Relaxed structures from a DFT study of interstitial Au in As2Se3 (P21/c)

They can include metastable forms and reference structures, such as a clean host or a free molecule. Learned potentials proposed many of the starting structures, and made any amorphous part.

A periodic cell (As48AuSe72, charge +1), relaxed in r2SCAN+rVV10:
121
Lattice="0.1042 9.9959 12.0943 -0.1042 9.9959 -12.0943 -12.9675 9.9959 -0.0064" pbc="T T T"
Se -2.525 11.999 -10.617
Se -6.462 15.896 -10.269
As -11.383 18.02 -9.269
As -3.94 13.013 -8.894
Se -0.282 10.822 -7.869
Se -4.53 10.899 -7.893
Se -12.786 17.006 -7.539
Se -8.45 17.017 -7.539
Se -6.66 13.813 -7.228
Se -2.362 13.785 -7.218
As -6.031 11.761 -6.167
As -10.325 21.739 -6.154
As -1.763 11.73 -6.14
As -7.024 18.249 -5.974
As -11.4 18.255 -5.953
As -2.759 8.252 -5.948
Se -2.098 6.213 -4.88
Se -10.751 16.22 -4.877
Se -6.409 16.205 -4.884
Se -2.078 16.19 -4.882
Se -8.939 13.013 -4.564
Se -4.623 12.998 -4.575
Se -0.321 12.957 -4.582
Se -8.936 22.993 -4.599
Se -8.531 19.131 -4.27
Se -4.275 9.101 -4.23
Se -12.909 19.128 -4.236
Se -4.216 19.1 -4.22
As -9.135 17.027 -3.272
As -4.851 6.986 -3.22
As -0.552 7.033 -3.213
As -4.826 16.987 -3.228
As -0.499 16.98 -3.221
As -10.331 12.006 -2.827
As -6.032 12 -2.848
As -1.709 11.973 -2.826
As -10.335 21.992 -2.847
As -5.986 21.982 -2.834
Se -6.618 14.121 -1.854
Se -2.283 14.104 -1.856
Se -10.922 24.113 -1.865
Se -2.284 4.101 -1.846
Se -10.914 14.109 -1.792
Se -10.512 18.101 -1.557
Se -6.255 7.997 -1.492
Se -2.007 8.067 -1.525
Se -6.215 18.015 -1.494
Se -1.906 17.987 -1.493
Se -0.121 1.195 -1.185
Se -8.752 11.208 -1.168
Se -4.459 11.225 -1.17
Se -0.091 11.215 -1.193
Se -8.738 21.216 -1.199
Se -4.432 21.192 -1.164
As -3.796 3.26 -0.122
As -12.474 13.231 -0.122
As -8.099 13.262 -0.119
As -3.77 13.274 -0.118
As -12.425 23.263 -0.135
As -8.106 23.268 -0.137
As -0.632 6.815 0.05
As -9.097 16.913 0.005
As -4.858 6.756 0.098
As -0.52 16.742 0.105
As -4.811 16.774 0.092
As -9.173 26.749 0.102
Se -12.924 18.849 1.144
Se -8.526 8.804 1.163
Se -4.221 8.805 1.166
Se -4.19 18.813 1.177
Se -8.498 18.876 1.201
Se -12.857 28.789 1.16
Se -6.614 11.977 1.397
Se -2.358 12.01 1.446
Se -11.132 11.959 1.502
Se -10.863 16.058 1.548
Se -11.025 22.025 1.456
Se -6.72 22.035 1.467
Se -2.062 5.918 1.81
Se -6.355 15.905 1.78
Se -2.038 15.893 1.822
Se -10.676 25.902 1.833
As -6.944 8.015 2.818
As -2.649 8.023 2.835
As -6.913 18 2.831
As -2.615 18.006 2.833
As -11.345 18.106 2.811
Au -9.505 14.585 2.928
As -12.617 12.92 3.194
As -3.734 13.007 3.198
As -12.427 23.029 3.193
As -8.134 23.032 3.199
As -7.825 12.898 3.267
Se -8.704 10.895 4.23
Se -4.295 10.876 4.202
Se -0.037 10.913 4.197
Se -8.717 20.916 4.206
Se -12.675 17.022 4.534
Se -8.346 16.995 4.542
Se -4.029 6.998 4.568
Se -4.032 16.994 4.555
Se -11.085 13.77 4.93
Se -6.374 13.758 4.937
Se -2.176 13.8 4.869
Se -10.86 23.814 4.867
As -1.539 11.752 5.933
As -10.226 21.765 5.931
As -5.755 11.691 5.978
As -2.616 8.239 6.146
As -11.262 18.249 6.145
As -6.961 18.256 6.161
Se -10.629 16.197 7.199
Se -6.341 16.203 7.22
Se -0.163 12.999 7.534
Se -4.419 12.987 7.562
Se -12.771 19.096 7.864
Se -8.475 19.102 7.873
As -9.058 16.985 8.876
As -1.588 11.981 9.244
Se -6.48 14.11 10.235
Se -10.465 17.994 10.603

A periodic cell (As48AuSe72, charge +1), relaxed in r2SCAN+rVV10:
121
Lattice="0.1042 9.9959 12.0943 -0.1042 9.9959 -12.0943 -12.9675 9.9959 -0.0064" pbc="T T T"
Se -2.53 11.996 -10.615
Se -6.457 15.897 -10.269
As -11.378 18.018 -9.268
As -3.942 13.013 -8.892
Se -0.29 10.813 -7.866
Se -4.533 10.901 -7.89
Se -12.78 17.003 -7.538
Se -8.445 17.017 -7.538
Se -6.661 13.816 -7.227
Se -2.364 13.782 -7.215
As -6.033 11.764 -6.165
As -1.771 11.725 -6.138
As -10.323 21.731 -6.15
As -11.392 18.248 -5.951
As -7.021 18.247 -5.968
As -2.751 8.253 -5.945
Se -2.095 6.21 -4.88
Se -10.743 16.212 -4.875
Se -6.405 16.202 -4.882
Se -2.079 16.19 -4.879
Se -0.329 12.949 -4.579
Se -8.946 13.013 -4.562
Se -4.627 13 -4.571
Se -8.943 22.994 -4.595
Se -8.528 19.125 -4.263
Se -4.263 9.103 -4.226
Se -12.901 19.119 -4.233
Se -4.218 19.098 -4.215
As -9.13 17.019 -3.267
As -4.845 6.989 -3.218
As -0.547 7.024 -3.212
As -4.826 16.985 -3.223
As -0.5 16.977 -3.217
As -10.337 12.006 -2.825
As -6.041 12.004 -2.846
As -1.718 11.969 -2.821
As -10.342 21.992 -2.843
As -5.991 21.986 -2.832
Se -6.627 14.126 -1.854
Se -2.289 14.103 -1.855
Se -10.929 24.113 -1.862
Se -2.288 4.099 -1.845
Se -10.924 14.109 -1.793
Se -10.509 18.091 -1.553
Se -6.248 8 -1.491
Se -2.001 8.058 -1.525
Se -6.215 18.013 -1.489
Se -1.907 17.981 -1.489
Se -0.127 1.192 -1.184
Se -8.757 11.213 -1.165
Se -4.473 11.228 -1.165
Se -0.098 11.214 -1.19
Se -8.744 21.217 -1.196
Se -4.439 21.193 -1.162
As -3.8 3.259 -0.119
As -12.479 13.229 -0.119
As -8.107 13.269 -0.118
As -3.779 13.278 -0.116
As -12.433 23.262 -0.133
As -8.111 23.271 -0.135
As -9.092 16.912 0.014
As -4.853 6.756 0.099
As -0.63 6.81 0.056
As -0.519 16.737 0.109
As -4.813 16.772 0.1
As -9.169 26.751 0.103
Se -12.93 18.849 1.146
Se -8.52 8.805 1.165
Se -4.214 8.804 1.168
Se -4.184 18.813 1.177
Se -8.495 18.881 1.202
Se -12.853 28.785 1.161
Se -6.622 11.988 1.4
Se -2.368 12.013 1.448
Se -11.136 11.958 1.504
Se -11.033 22.026 1.458
Se -6.724 22.039 1.469
Se -10.856 16.063 1.558
Se -2.062 5.914 1.816
Se -6.355 15.911 1.793
Se -2.037 15.891 1.827
Se -10.669 25.901 1.834
As -6.938 8.016 2.82
As -2.646 8.019 2.84
As -6.911 18.011 2.834
As -2.61 18.007 2.834
As -11.348 18.114 2.813
Au -9.532 14.593 2.974
As -12.627 12.912 3.195
As -3.745 13.008 3.2
As -12.437 23.03 3.194
As -8.137 23.037 3.201
As -7.833 12.912 3.271
Se -8.703 10.902 4.234
Se -4.304 10.877 4.204
Se -0.048 10.914 4.198
Se -8.719 20.921 4.207
Se -12.674 17.028 4.538
Se -8.344 17.011 4.548
Se -4.03 6.996 4.572
Se -4.029 17.001 4.558
Se -11.099 13.764 4.938
Se -6.376 13.764 4.941
Se -2.186 13.801 4.871
Se -10.869 23.814 4.867
As -1.549 11.752 5.934
As -10.232 21.765 5.932
As -5.761 11.696 5.98
As -11.264 18.256 6.149
As -2.618 8.239 6.15
As -6.955 18.267 6.167
Se -10.623 16.203 7.199
Se -6.336 16.212 7.221
Se -0.171 12.995 7.535
Se -4.423 12.99 7.564
Se -12.774 19.096 7.871
Se -8.472 19.108 7.879
As -9.054 16.99 8.878
As -1.595 11.978 9.246
Se -6.485 14.113 10.238
Se -10.463 17.995 10.606

A periodic cell (As24AuSe36, charge +1), relaxed in r2SCAN+rVV10 with forces of up to 0.10 eV/Å left:
61
Lattice="0 9.9959 0 0.1042 0 12.0943 12.9675 0 0.0064" pbc="T T T"
As 3.764 6.729 0.094
As 8.143 6.715 0.125
As 12.347 6.679 0.108
Se 4.686 8.774 1.048
Se 12.909 8.756 1.129
Se 8.773 8.773 1.169
Se 10.577 1.971 1.484
Se 6.264 2.07 1.492
Se 1.938 2.26 1.516
Se 2.282 5.971 1.842
Se 10.862 5.845 1.862
Se 6.628 5.853 1.851
Au 2.986 0.054 2.426
As 1.51 8.046 2.783
As 6.128 7.968 2.877
As 10.313 7.977 2.863
As 9.148 2.995 3.188
As 0.412 3.1 3.238
As 4.941 3.131 3.245
Se 8.563 0.889 4.218
Se 12.88 0.935 4.189
Se 4.395 1.024 4.359
Se 4.616 7.063 4.549
Se 0.258 7.029 4.606
Se 8.906 6.98 4.595
Se 10.68 3.788 4.885
Se 2.031 3.876 4.873
Se 6.512 3.859 4.907
As 11.344 1.727 5.914
As 7.115 1.786 5.965
As 2.683 1.856 5.962
As 10.333 8.22 6.169
As 1.69 8.276 6.181
As 6.016 8.261 6.19
Se 2.375 6.222 7.201
Se 6.627 6.197 7.228
Se 11.044 6.163 7.183
Se 12.755 2.93 7.523
Se 4.106 3.037 7.548
Se 8.525 2.994 7.57
Se 8.845 9.038 7.904
Se 0.173 9.086 7.907
Se 4.504 9.132 7.899
As 8.242 6.912 8.874
As 12.573 6.941 8.879
As 3.914 7.013 8.892
As 11.37 1.882 9.237
As 2.717 1.988 9.267
As 7.072 1.975 9.253
Se 10.828 4.01 10.248
Se 2.083 4.111 10.229
Se 6.511 4.105 10.244
Se 6.863 7.931 10.597
Se 11.097 7.91 10.57
Se 2.494 8.008 10.628
Se 12.968 1.139 10.914
Se 8.604 1.157 10.936
Se 4.305 1.251 10.933
As 0.507 3.256 11.868
As 9.287 3.198 11.974
As 4.984 3.3 11.961

A periodic cell (As24AuSe36, charge -1), relaxed in r2SCAN+rVV10 with forces of up to 0.23 eV/Å left:
61
Lattice="0 9.9959 0 0.1042 0 12.0943 12.9675 0 0.0064" pbc="T T T"
As 12.446 6.722 0.114
As 8.087 6.794 0.093
Se 4.228 8.564 1.095
Se 0.118 8.776 1.173
Se 8.704 8.842 1.156
Se 2.009 5.413 1.308
Se 1.884 1.855 1.516
Se 6.241 1.981 1.495
Se 10.588 2.009 1.487
Se 6.595 5.891 1.802
Se 10.863 5.928 1.821
As 5.863 7.99 2.74
As 1.591 7.866 2.824
As 10.318 8.074 2.796
As 0.528 2.987 3.187
As 4.939 3.145 3.191
As 9.185 3.068 3.183
Au 2.6 9.911 3.531
Se 8.598 0.988 4.262
Se 12.822 0.955 4.316
Se 4.558 1.099 4.461
Se 4.572 6.967 4.54
Se 8.894 7.115 4.531
Se 0.092 7.069 4.604
Se 2.122 3.875 4.792
Se 10.719 3.934 4.841
Se 6.511 3.951 4.85
As 2.778 1.926 6.005
As 7.137 1.922 5.985
As 11.305 1.906 5.972
As 1.576 8.223 6.137
As 5.977 8.224 6.114
As 10.319 8.291 6.152
Se 2.233 6.162 7.2
Se 6.688 6.222 7.212
Se 10.895 6.237 7.24
Se 12.788 3.056 7.549
Se 4.151 3.079 7.617
Se 8.509 3.129 7.605
Se 4.431 9.075 7.798
Se 8.769 9.171 7.847
Se 0.105 9.113 7.88
As 3.843 6.951 8.805
As 12.471 7.02 8.916
As 8.221 7.066 8.888
As 2.753 1.857 9.242
As 7.088 2.021 9.261
As 11.433 1.978 9.274
Se 2.246 3.993 10.244
Se 6.43 4.087 10.311
Se 10.812 4.092 10.286
Se 2.44 7.905 10.529
Se 6.755 8 10.6
Se 11.084 8.018 10.627
Se 4.344 1.077 10.891
Se 8.634 1.207 10.919
Se 12.989 1.164 10.89
As 4.891 3.151 11.969
As 9.297 3.248 11.983
As 0.727 3.266 11.968
As 3.736 6.452 12.065

A periodic cell (As48AuSe72, charge -1), relaxed in r2SCAN+rVV10:
121
Lattice="0.1042 9.9959 12.0943 -0.1042 9.9959 -12.0943 -12.9675 9.9959 -0.0064" pbc="T T T"
Se -2.485 11.989 -10.599
Se -6.465 15.813 -10.274
As -11.475 17.8 -9.249
As -3.935 12.993 -8.891
Au -10.438 19.886 -8.628
Se -4.488 10.875 -7.876
Se -0.206 10.903 -7.808
Se -8.481 16.896 -7.521
Se -12.956 17.056 -7.418
Se -6.679 13.759 -7.256
Se -2.399 13.85 -7.231
As -6.02 11.727 -6.17
As -1.746 11.822 -6.128
As -10.265 21.857 -6.096
As -7.067 18.168 -5.977
As -2.726 8.252 -5.915
As -11.499 18.265 -5.922
Se -10.815 16.198 -4.873
Se -6.388 16.154 -4.874
Se -2.123 16.195 -4.873
Se -2.176 6.196 -4.823
Se -8.926 12.954 -4.561
Se -4.64 12.983 -4.573
Se -0.279 13.003 -4.576
Se -8.923 23.07 -4.497
Se -8.56 19.057 -4.258
Se -4.274 9.121 -4.204
Se -4.274 19.102 -4.237
Se -12.967 19.091 -4.127
As -9.197 16.949 -3.253
As -4.856 7.017 -3.189
As -0.582 6.968 -3.168
As -4.816 16.986 -3.218
As -0.537 16.986 -3.206
As -10.326 21.854 -2.875
As -5.949 22.005 -2.853
As -10.32 11.939 -2.819
As -6.011 11.956 -2.834
As -1.635 11.958 -2.825
Se -10.899 14.074 -1.851
Se -2.274 4.079 -1.833
Se -6.618 14.074 -1.848
Se -2.227 14.08 -1.809
Se -10.858 23.958 -1.843
Se -6.295 7.978 -1.451
Se -10.577 17.936 -1.492
Se -6.235 17.97 -1.486
Se -1.912 18.004 -1.489
Se -1.992 7.941 -1.429
Se -8.701 21.069 -1.264
Se -0.102 1.196 -1.151
Se -0.045 11.113 -1.244
Se -4.416 11.188 -1.185
Se -4.407 21.174 -1.183
Se -8.753 11.157 -1.136
As -3.775 3.225 -0.104
As -8.107 13.225 -0.113
As -3.752 13.234 -0.12
As -12.439 13.269 -0.139
As -8.157 23.123 -0.142
As -12.322 23.175 -0.081
As -9.329 26.402 -0.036
As -4.882 6.725 0.106
As -0.574 6.705 0.127
As -9.168 16.713 0.097
As -4.808 16.749 0.094
As -0.47 16.675 0.096
Se -8.732 8.5 1.116
Se -12.862 18.762 1.141
Se -4.248 8.772 1.177
Se -8.53 18.76 1.165
Se -4.192 18.789 1.176
Se -12.838 28.722 1.203
Se -10.934 25.366 1.319
Se -11.07 12.02 1.495
Se -6.674 12.019 1.474
Se -2.36 11.96 1.452
Se -11.003 21.778 1.471
Se -6.731 21.916 1.46
Se -10.687 15.866 1.816
Se -6.324 15.886 1.819
Se -2.038 15.864 1.821
Se -2.063 5.879 1.869
As -7.088 7.91 2.766
As -2.657 8.013 2.829
As -11.292 17.983 2.808
As -6.935 17.992 2.821
As -2.585 17.994 2.818
As -12.476 13 3.233
As -3.71 13.013 3.189
As -7.965 13.147 3.209
As -12.367 22.901 3.163
As -8.15 22.928 3.178
Se -0.052 10.838 4.231
Se -4.333 10.926 4.232
Se -8.71 20.827 4.23
Se -8.398 11.077 4.413
Se -12.707 16.988 4.535
Se -4.062 7.023 4.559
Se -8.335 16.987 4.553
Se -4.005 17.013 4.568
Se -10.83 13.822 4.821
Se -2.115 13.8 4.837
Se -10.83 23.755 4.829
Se -6.371 13.899 4.862
As -1.546 11.752 5.939
As -10.221 21.719 5.938
As -5.77 11.852 5.981
As -2.647 8.241 6.149
As -11.303 18.23 6.12
As -6.95 18.24 6.149
Se -10.653 16.179 7.16
Se -6.314 16.206 7.237
Se -0.151 12.978 7.542
Se -4.389 13.081 7.578
Se -12.803 19.087 7.846
Se -8.493 19.087 7.847
As -9.082 16.962 8.827
As -1.563 11.955 9.264
Se -6.515 14.072 10.284
Se -10.517 17.891 10.544

A periodic cell (As24AuSe36, charge -1), relaxed in r2SCAN+rVV10 with forces of up to 0.37 eV/Å left:
61
Lattice="0 9.9959 0 0.1042 0 12.0943 12.9675 0 0.0064" pbc="T T T"
As 3.69 6.933 0.038
As 8.039 6.889 0.075
As 12.241 6.88 0.079
Se 8.639 8.907 1.213
Se 12.907 8.885 1.225
Se 4.287 8.872 1.284
Se 6.523 2.143 1.362
Se 1.947 1.88 1.489
Se 10.61 2.086 1.476
Se 1.922 6.036 1.576
Se 6.527 5.922 1.73
Se 10.762 5.951 1.79
Au 3.811 4.717 2.499
As 5.87 7.954 2.876
As 10.187 8.041 2.855
As 1.5 8.056 2.88
As 5.016 2.761 3.176
As 9.212 3.08 3.218
As 0.661 2.893 3.292
Se 12.889 0.813 4.247
Se 8.627 0.933 4.167
Se 4.513 6.816 4.54
Se 0.199 6.909 4.582
Se 8.803 6.966 4.56
Se 4.578 0.41 4.802
Se 6.423 3.767 4.832
Se 10.834 3.805 4.867
Se 2.288 3.507 4.951
As 7.114 1.728 5.921
As 11.409 1.747 5.949
As 2.885 1.436 6.105
As 5.819 8.205 6.143
As 10.186 8.239 6.142
As 1.667 8.098 6.173
Se 10.851 6.209 7.238
Se 2.217 6.047 7.284
Se 6.439 6.075 7.319
Se 12.871 2.948 7.515
Se 8.62 3.026 7.456
Se 4.192 2.899 7.607
Se 0.136 9.068 7.818
Se 8.61 9.066 7.784
Se 4.319 8.959 7.876
As 3.832 6.839 8.916
As 8.027 6.94 8.866
As 12.414 7.021 8.884
As 11.424 2.009 9.238
As 7.213 2.057 9.167
As 2.831 1.98 9.381
Se 6.635 4.186 10.125
Se 10.938 4.138 10.255
Se 2.191 4.098 10.361
Se 2.43 8.098 10.54
Se 6.699 8.066 10.595
Se 10.998 8.115 10.552
Se 8.758 1.249 10.857
Se 12.963 1.174 10.922
Se 4.466 1.293 11.004
As 9.343 3.304 11.932
As 0.656 3.178 12.027
As 5.192 3.381 11.977

A periodic cell (As48AuSe72, charge -1), relaxed in r2SCAN+rVV10:
121
Lattice="0.1042 9.9959 12.0943 -0.1042 9.9959 -12.0943 -12.9675 9.9959 -0.0064" pbc="T T T"
Se -2.45 12.015 -10.614
Se -6.535 15.836 -10.274
As -11.383 17.927 -9.219
As -3.841 13.008 -8.877
Se -0.136 10.795 -7.863
Se -4.438 10.877 -7.916
Se -8.543 16.774 -7.505
Se -12.804 16.914 -7.502
Se -4.211 16.957 -7.485
Se -8.519 20.376 -7.368
Se -6.608 13.765 -7.196
Se -2.236 13.767 -7.239
As -5.923 11.71 -6.172
As -1.618 11.723 -6.154
As -7.222 18.181 -5.966
As -10.143 21.399 -6.017
As -2.783 8.225 -5.927
As -11.378 18.127 -5.906
Se -2.162 6.186 -4.839
Se -10.836 16.084 -4.771
Se -6.533 16.111 -4.776
Se -2.168 16.202 -4.846
Se -8.908 12.943 -4.569
Se -4.506 12.947 -4.62
Se -0.207 12.983 -4.602
Se -8.862 22.902 -4.509
Se -4.276 9.088 -4.19
Se -8.683 18.962 -4.198
Se -12.91 19.068 -4.23
Se -4.364 19.093 -4.24
As -4.901 6.971 -3.196
As -0.613 7.011 -3.174
As -9.205 16.859 -3.159
As -4.937 16.971 -3.212
As -0.567 16.964 -3.201
As -5.92 11.967 -2.885
As -1.646 12.016 -2.863
As -10.273 11.946 -2.806
As -10.295 21.969 -2.792
As -5.987 22.009 -2.842
Se -6.494 14.096 -1.927
Se -2.24 4.11 -1.801
Se -10.916 14.046 -1.794
Se -2.22 14.118 -1.841
Se -10.883 24.093 -1.805
Se -6.316 7.994 -1.475
Se -2.069 8.086 -1.514
Se -6.288 18.016 -1.454
Se -1.932 17.987 -1.456
Se -10.614 18.074 -1.541
Se -0.129 1.156 -1.182
Se -8.649 11.212 -1.186
Se -4.324 11.2 -1.23
Se -0.085 11.204 -1.197
Se -4.394 21.202 -1.186
Se -8.723 21.178 -1.129
As -3.768 3.242 -0.097
As -12.411 13.157 -0.077
As -7.971 13.28 -0.143
As -3.78 13.253 -0.133
As -12.422 23.229 -0.108
As -8.084 23.224 -0.075
As -4.926 6.761 0.124
As -0.693 6.858 0.085
As -0.544 16.73 0.132
As -4.816 16.831 0.09
As -9.271 16.867 0.061
As -9.215 26.733 0.106
Se -8.607 8.767 1.23
Se -4.368 8.805 1.232
Se -0.09 8.905 1.202
Se -8.616 18.836 1.234
Se -4.149 18.856 1.193
Se -12.858 28.754 1.219
Se -6.516 12.083 1.361
Se -10.989 11.877 1.454
Se -2.407 12.017 1.482
Se -11.039 21.976 1.49
Se -6.674 21.984 1.505
Se -11.034 16.07 1.645
Se -2.137 5.931 1.828
Se -6.355 15.928 1.779
Se -2.075 15.875 1.84
Se -10.726 25.827 1.811
Au -9.087 14.889 2.569
As -6.957 18.027 2.812
As -11.464 18.145 2.846
As -7.077 7.903 2.898
As -2.767 8.019 2.871
As -2.619 17.995 2.857
As -8.014 12.818 3.185
As -3.818 13.011 3.231
As -12.439 22.986 3.22
As -8.08 22.984 3.237
As -12.276 12.884 3.266
Se -4.376 10.889 4.237
Se -0.091 10.886 4.234
Se -8.683 20.865 4.228
Se -12.764 17.026 4.58
Se -4.079 17.003 4.564
Se -8.357 17.051 4.561
Se -6.554 13.756 4.83
Se -10.633 13.488 4.917
Se -2.205 13.805 4.868
Se -10.848 23.765 4.874
As -10.211 21.717 5.938
As -5.952 11.713 5.955
As -1.605 11.767 5.956
As -2.723 8.247 6.176
As -11.336 18.245 6.158
As -6.98 18.296 6.184
Se -10.679 16.183 7.184
Se -6.359 16.222 7.209
Se -4.511 13.043 7.544
Se -0.171 12.979 7.534
Se -12.828 19.082 7.897
Se -8.531 19.095 7.893
As -9.112 16.964 8.866
As -1.595 11.997 9.261
Se -6.478 14.106 10.303
Se -10.509 17.974 10.61

A periodic cell (As24AuSe36, charge -1), relaxed in r2SCAN+rVV10 with forces of up to 0.14 eV/Å left:
61
Lattice="0 9.9959 0 0.1042 0 12.0943 12.9675 0 0.0064" pbc="T T T"
As 8.139 6.711 0.111
As 3.692 6.756 0.12
As 12.466 6.887 0.188
Se 4.493 8.783 1.146
Se 8.745 8.769 1.17
Se 0.022 8.976 1.223
Se 6.145 2.048 1.41
Se 10.51 1.892 1.483
Se 1.972 2.092 1.502
Se 6.597 5.853 1.793
Se 10.929 5.928 1.851
Se 2.183 6.059 1.903
As 5.996 7.952 2.826
As 10.312 8.013 2.866
As 1.634 8.203 2.877
As 9.111 2.965 3.167
As 0.555 3.141 3.183
As 4.778 3.05 3.169
Se 4.179 0.888 4.104
Se 8.527 0.856 4.182
Se 12.959 0.985 4.204
Se 4.556 6.976 4.532
Se 8.931 6.961 4.578
Se 0.286 7.145 4.583
Se 6.437 3.796 4.786
Se 10.662 3.77 4.842
Se 2.105 3.897 4.848
As 2.622 1.703 5.78
As 7.032 1.744 5.882
As 11.376 1.729 5.882
As 6.015 8.143 6.119
As 1.72 8.419 6.135
As 10.345 8.176 6.171
Se 6.628 6.1 7.232
Se 11.059 6.143 7.213
Se 2.352 6.171 7.303
Se 4.247 2.714 7.359
Se 8.463 2.903 7.505
Se 12.778 2.963 7.475
Se 4.494 9.09 7.727
Se 0.127 9.146 7.807
Se 8.804 9.013 7.87
Au 2.71 3.95 8.867
As 8.225 6.893 8.867
As 3.906 6.969 8.895
As 12.635 6.994 8.861
As 2.758 1.46 9.126
As 7.032 1.909 9.222
As 11.502 1.881 9.236
Se 6.478 4.032 10.226
Se 10.852 3.96 10.279
Se 6.834 7.914 10.593
Se 11.154 7.954 10.585
Se 2.525 8.096 10.603
Se 0.327 1.199 10.743
Se 1.623 4.843 10.779
Se 4.286 1.125 10.905
Se 8.585 1.096 10.89
As 9.27 3.129 11.942
As 4.865 3.257 11.892
As 0.478 3.173 12.084

A periodic cell (As24AuSe36, charge +3), relaxed in HSE06:
61
Lattice="0 9.9959 0 0.1042 0 12.0943 12.9675 0 0.0064" pbc="T T T"
Au 2.171 0.011 0.014
As 12.625 6.87 0.147
As 8.235 6.726 0.221
As 4.004 6.686 0.276
Se 4.708 8.764 1.216
Se 8.806 8.812 1.213
Se 1.826 2.156 1.318
Se 10.472 2.12 1.439
Se 0.336 8.914 1.353
Se 6.116 2.033 1.482
Se 2.437 5.912 1.945
Se 6.728 5.894 1.927
Se 11.174 6.11 1.91
As 6.221 8.004 2.939
As 10.373 8.161 2.906
As 2.001 7.996 3.005
As 4.723 3.034 3.212
As 9.148 3.117 3.187
As 0.178 3.014 3.319
Se 12.787 0.839 4.228
Se 4.099 0.929 4.169
Se 8.583 1.022 4.186
Se 0.488 7.122 4.65
Se 4.717 7.057 4.602
Se 9.082 7.058 4.621
Se 10.916 3.805 4.756
Se 1.849 3.791 4.852
Se 6.267 3.781 4.89
As 2.554 1.725 5.84
As 6.996 1.742 5.868
As 11.309 1.74 5.934
As 6.102 8.273 6.197
As 1.888 8.292 6.284
As 10.411 8.27 6.266
Se 11.145 6.231 7.24
Se 2.593 6.226 7.272
Se 6.495 6.208 7.373
Se 3.957 2.895 7.473
Se 8.329 2.956 7.507
Se 12.693 2.957 7.529
Se 8.825 8.996 7.946
Se 4.625 9.178 7.903
Se 0.341 9.087 7.954
As 4.263 7.003 8.806
As 8.264 6.897 8.941
As 12.687 6.981 8.918
As 2.445 2.021 9.118
As 7.039 1.854 9.225
As 11.187 2.007 9.19
Se 6.24 3.906 10.22
Se 2.006 4.103 10.179
Se 10.682 4.118 10.204
Se 11.295 7.983 10.648
Se 6.94 7.893 10.689
Se 4.11 1.103 10.77
Se 2.619 7.86 10.805
Se 8.604 1.198 10.918
Se 12.703 1.254 10.913
As 0.439 3.331 11.85
As 9.174 3.285 11.909
As 4.788 3.146 11.982

A periodic cell (As24AuSe36, charge +2, net moment 1 μB), relaxed in HSE06:
61
Lattice="0 9.9959 0 0.1042 0 12.0943 12.9675 0 0.0064" pbc="T T T"
Au 2.171 0.01 0.015
As 8.229 6.737 0.21
As 12.597 6.849 0.17
As 4.009 6.652 0.271
Se 4.67 8.744 1.207
Se 8.818 8.82 1.2
Se 0.311 8.889 1.329
Se 1.792 2.255 1.392
Se 6.119 2.037 1.477
Se 10.484 2.131 1.46
Se 2.42 5.929 1.943
Se 6.741 5.913 1.939
Se 11.133 6.082 1.918
As 6.196 8.019 2.943
As 10.378 8.151 2.897
As 1.945 8.019 2.987
As 4.736 3.051 3.206
As 9.107 3.109 3.197
As 0.283 3.078 3.256
Se 4.104 0.945 4.155
Se 12.802 0.922 4.175
Se 8.544 0.993 4.17
Se 4.727 7.057 4.62
Se 9.068 7.084 4.62
Se 0.467 7.112 4.65
Se 10.732 3.834 4.843
Se 1.903 3.816 4.861
Se 6.285 3.789 4.886
As 2.572 1.743 5.839
As 6.991 1.738 5.866
As 11.299 1.765 5.889
As 6.111 8.249 6.241
As 1.869 8.272 6.287
As 10.42 8.276 6.265
Se 11.127 6.225 7.244
Se 2.541 6.199 7.262
Se 6.679 6.18 7.286
Se 3.976 2.905 7.473
Se 8.345 2.93 7.51
Se 12.683 2.958 7.51
Se 8.866 9.021 7.96
Se 0.339 9.074 7.97
Se 4.609 9.092 7.955
As 4.16 6.937 8.867
As 8.303 6.905 8.933
As 12.676 6.966 8.923
As 2.499 1.997 9.137
As 7.03 1.863 9.23
As 11.216 1.993 9.186
Se 6.281 3.932 10.213
Se 2.023 4.087 10.179
Se 10.667 4.097 10.192
Se 2.652 7.761 10.731
Se 6.928 7.881 10.672
Se 11.293 7.979 10.653
Se 4.133 1.128 10.794
Se 8.592 1.198 10.927
Se 12.742 1.269 10.923
As 9.18 3.278 11.924
As 0.435 3.362 11.851
As 4.814 3.167 11.96

A periodic cell (As24AuSe36, charge +1), relaxed in HSE06 with forces of up to 0.11 eV/Å left:
61
Lattice="0 9.9959 0 0.1042 0 12.0943 12.9675 0 0.0064" pbc="T T T"
As 12.475 6.931 0.043
As 3.803 6.79 0.112
As 8 6.808 0.076
Se 4.443 8.815 1.183
Se 8.649 8.836 1.162
Se 0.119 8.893 1.206
Se 2.027 2.055 1.431
Se 6.294 2.006 1.473
Se 10.523 1.991 1.511
Se 10.745 6.098 1.592
Se 6.537 5.933 1.799
Se 2.24 5.964 1.77
As 1.705 8.044 2.82
As 10.221 8.122 2.832
As 5.979 8.015 2.852
Au 12.099 4.68 3.036
As 9.053 2.926 3.201
As 4.925 3.007 3.204
As 0.856 2.984 3.292
Se 8.543 0.839 4.235
Se 4.356 0.909 4.23
Se 12.976 0.974 4.254
Se 0.307 7.068 4.54
Se 4.591 6.997 4.561
Se 8.925 7.031 4.554
Se 6.465 3.761 4.891
Se 2.327 3.793 4.951
Se 10.527 3.775 4.959
As 11.447 1.778 5.944
As 2.9 1.727 5.985
As 7.058 1.714 5.952
As 1.722 8.242 6.169
As 5.991 8.194 6.156
As 10.316 8.233 6.165
Se 2.293 6.202 7.242
Se 6.649 6.168 7.218
Se 10.984 6.212 7.224
Se 8.471 2.908 7.539
Se 12.801 2.999 7.54
Se 4.249 2.955 7.592
Se 0.183 9.107 7.823
Se 8.785 9.07 7.846
Se 4.484 9.042 7.857
As 12.564 7.022 8.849
As 3.883 6.96 8.885
As 8.183 6.988 8.875
As 7.105 1.919 9.276
As 2.798 1.985 9.281
As 11.443 1.993 9.288
Se 6.536 4.032 10.256
Se 2.218 4.103 10.254
Se 10.861 4.078 10.316
Se 11.192 8.093 10.542
Se 2.525 8.001 10.604
Se 6.759 8.019 10.554
Se 8.704 1.181 10.912
Se 13.021 1.23 10.939
Se 4.312 1.209 10.975
As 9.295 3.221 11.968
As 0.696 3.285 11.951
As 5.026 3.252 11.974
